compound, symmetry, case, theory, remark, calculated band gap E_g [eV], measured
tetragonal LaOF, P4/nmm, -, DFT (r2SCAN), -, 5.1, -
Ge3Si3P4As2, -, 2D sheet, r²SCAN+D3(BJ), -, 1.9, -
rhombohedral AgLiCl2, "R-3m, no. 166", -, DFT (PBEsol), -, 2.4, -
cubic CeO2, -, -, revPBE, -, 1.8, "band gap 3.2 eV (fluorite, single crystal, UV-visible absorption)"
monoclinic NaFeO2, "C2/m, no. 12", "under biaxial strain of +1% in the (100) plane, other dimensions fixed", DFT (PBE), doubtful: the gap is so narrow that the bands may be crossed or inverted, 0.1, -
cubic Cs2NaAlCl6, "Fm-3m, no. 225", -1% biaxial strain parallel to (001), PBE0@PBE, -, 6.4, -
Cd2Zn6S6TeSe, Pm, "+3% biaxial strain in the (100) plane, other dimensions held", DFT (PBEsol), -, 0.5, -
zinc-blende MgS, -, -, PBE+D3, -, 3.5, -